compound	symmetry	theory	calculated E_g [eV]	measured
Al2 B2 Cd5 Ti2	P6̄m2	r2SCAN	0.0	-
O1 Se1 Ti1	Pmmn	HSE06	1.5	-
F4 Na2 Pd1	P4/mmm	HSE06	2.7	-
Au3 K1 S2	P6₃mc	HSEsol	2.9	-
BaCu2SnSe4	Ama2	HSE06	1.6	band gap 1.72 eV (orthorhombic)
I1 O2 Pb1 Sb1	Cmcm	DD-RSH-CAM with spin-orbit coupling	2.6	I1 O2 Pb1 Sb1 (alloy, I4/mmm): band gap 2.48 eV (UV/Vis diffuse reflectance)
CmBO₃	P2₁2₁2₁	r2SCAN+rVV10	3.7	-
Br6 Cu1 Rb2 Rh1	Fm3̄m	HSEsol	1.1	-
CrNbF6	P-1	r2SCAN+rVV10	0.2	-
Ag1 Hf1 Rb1 Te3	P2₁/m	r2SCAN+rVV10	0.4	-
Ba2 Cu1 O6 Te1	I4/mmm	r2SCAN	1.0	-
Mg3Zn2As2Te2	P-4m2	r2SCANh	1.6	-